DFT results

crystal & space group & case & experiment & method & remark & result \\
\hline
Ruddlesden–Popper Sr₃Ti₂O₇ & - & tungsten-on-titanium substitution (WTi), site fraction 1/4 & undoped Sr3Ti2O7 (I4/mmm): band gap = 3.44 eV (powder, 295 K, diffuse reflectance) & PBEsol & doubtful: the moment doesn't fit the electron count, so bands are partly filled on this k-mesh & theoretical largest energy gap near the Fermi level 1.610 eV; theoretical HOMO-LUMO gap 0.000 eV \\
Ba₂HgSbBi & No. 36 & (100) slab, 4.9 Å thin film & - & PBEsol & - & E_vac − E_VBM 2.7 eV \\